Calculated properties

GLLB-SC gives ε-gallium monoselenide a harmonic average of the effective mass of holes over crystal directions of 0.264 mₑ. When it is measured, the hole mass is 1.1 m_e (epsilon (AB stacking), in the basal plane, 85 K, ARPES). PW91 gives 4H-carborundum (space group P63mc) a theoretical widest band gap in the vicinity of the Fermi level of 2.251 eV and a theoretical gap between the highest occupied and lowest unoccupied levels of 2.251 eV. In the lab, SiC (P63mc) shows a band gap of 3.26 eV (4H, below 5 K). SevenNet-l3i5 (machine-learned potential) predicts that monoclinic InGaO3 (space group C2/m) has an E_form of -1.7 eV per atom. optB88-vdW gives neutral lithium in an interstitial position (Li(i)) in Ge3Sn (space group P-4m2) (32-atom cell, Ge-rich) (remark: doubtful: it includes the strain energy of another functional's geometry) an E_form of 0.1 eV. DFT-PBEsol gives the cadmium mercury zinc selenide CdHg4ZnSe6 (space group Cm) a mean atomic volume of 28 Å³/atom. DFT-r2SCAN gives the (110) surface of NbCo2Al (space group P4/mmm) (4.0 Å film) a DOS near E_F (about ±0.2 eV) of 0.972 states/eV per atom. DFT-r2SCAN predicts that rhodium(IV) oxide(110) surface (space group P42/mnm) (6.3 Å film) has a surface formation energy of 1.5 J m⁻². DFT-PBE predicts that Ba3NBi (space group Pm-3m) has a theoretical gap between the highest occupied and lowest unoccupied levels of 0.000 eV. DFT-r2SCAN gives Si substituting for Ge (site 1 of 3) in TiFe6Ge6 (space group P6/mmm) (16.7% Si) a DOS near E_F (about ±0.4 eV) of 0.470 states/eV per atom, an electron spin polarization in an energy window around E_F of -16.48 %, a net spin magnetic moment per cell of 14.17 μB and a highest spin moment of any atom of 2.419 μB. MACE-MPA-0 (machine-learned potential) gives MnBiSbTe4 (space group R3m) (remark: doubtful: it includes the strain energy of another functional's geometry) an E_form of -0.2 eV per atom. DFT-PBEsol gives a (11-20) slab of indium gallium aluminum antimonide InGaAlSb3 (space group P3m1) (6.6 Å film) a surface formation energy of 0.5 J m⁻². DFT-PBE gives the scandium niobium boride ScNbB2 (space group Pmc21) a length of lattice vector a of 3.149 Å, a unit cell dimension b of 4.866 Å and a c lattice constant of 6.376 Å. MACE-MPA-0+D3(BJ) (machine-learned potential) predicts that a (0001) slab of magnesium platinum oxide Mg2Pt3O8 (space group R-3m) (9.7 Å film) has a surface formation energy of 1.0 J m⁻². DFT-PBE predicts that the (11-20) surface of CsNaCl2 (space group R-3m) (4.4 Å film) has a surface formation energy of 0.1 J m⁻². rev-vdW-DF2 gives 2H-tungsten(IV) telluride a mean atomic volume of 26 Å³/atom. DFT (LDA) predicts that a thin film exposing the (100) face of titanium monosilicide (about 7 Å thick, with V for the outermost Ti) has a magnetic moment per atom of 0.0 μ_B/atom. HSE03 predicts that a 2D slab of chromium thiobromide (space group Pmmn) (1 layer) has a conduction band minimum below the vacuum level of 5.1 eV. SevenNet-l3i5 (machine-learned potential) gives Sr4Li4Al3Sn intermetallic (space group P3m1) a G_VRH of 12.90 GPa, a Young's modulus (Voigt–Reuss–Hill average) of 32.65 GPa, a highest zone-center phonon frequency of the computed cell of 284.6 1/cm, a ν (Hill average) of 0.266, a v_L (polycrystal) of 3.783 km s⁻¹ and a shear sound speed (polycrystalline) of 2.138 km s⁻¹. DFT-PBEsol gives the (110) surface of W6C5 (space group C2/m) (13.1 Å film) a surface formation energy of 2.4 J m⁻². DFT-r2SCAN predicts that a (0001) slab of Cu3Ga intermetallic (space group P63/mmc) (4.3 Å film) has a theoretical band gap E_g of 0.0 eV. DFT-PBE predicts that SnGe4C(11-20) surface (space group P3m1) (3.9 Å film) has a theoretical band gap E_g of 0.0 eV. DFT (LDA) predicts that a 2D slab of indium(II) sulfide (space group P-6m2) (2 layers) has a conduction band minimum below the vacuum level of 4.9 eV. optB88-vdW gives Pt2GeSi(100) surface (space group Pmn21) (3.7 Å film) a vacuum work function of 5.0 eV. DFT-r2SCAN predicts that the tungsten molybdenum nitride WMoN2 (space group P63/mmc) has a DOS near E_F (about ±0.4 eV) of 0.346 states/eV per atom. DFT-r2SCAN predicts that Si4GeC3 (space group P-43m) has an E_form of 0.2 eV per atom. DFT-PBEsol gives a bismuth-for-titanium substitution (Bi(Ti)) in CaCl2-type titanium(IV) oxide (under -1.2% of biaxial strain in the (100) plane, 1 in 8) a theoretical widest band gap in the vicinity of the Fermi level of 0.710 eV and a theoretical gap between the highest occupied and lowest unoccupied levels of 0.000 eV. Experimentally, TiO2 (TiO2(B)) has a band gap of 3.0 eV (n-type). DFT (LDA) gives a 2D slab of alpha-stannous selenide (4 layers) a theoretical band gap E_g of 0.7 eV. Experiment gives SnSe (alpha phase, Pnma) a band gap of 1.4 eV (few layers, film, 6 layers, 4.2 K, scanning tunneling spectroscopy). DFT-r2SCAN gives the barium cadmium phosphide BaCd2P2 (space group P-3m1) a mean atomic volume of 26 Å³/atom. MACE-MPA-0 (machine-learned potential) gives the (100) surface of YCu2 (space group Imma) (4.2 Å film) a surface formation energy of 1.2 J m⁻². DFT-PBEsol gives the (110) surface of RuAl2 (space group I4/mmm) (17.8 Å film) (remark: doubtful: it includes the strain energy of another functional's geometry) a surface formation energy of 2.0 J m⁻². PET-OMat-S (machine-learned potential) gives a (010) slab of sodium cobalt fluoride NaCoF4 (space group Cmmm) (10.7 Å film) a surface formation energy of 0.2 J m⁻². DFT (LDA) predicts that an arsenic-for-nitrogen substitution (As(N)) in aluminium nitride (1 in 18) has an energy of substitution of 5.8 eV.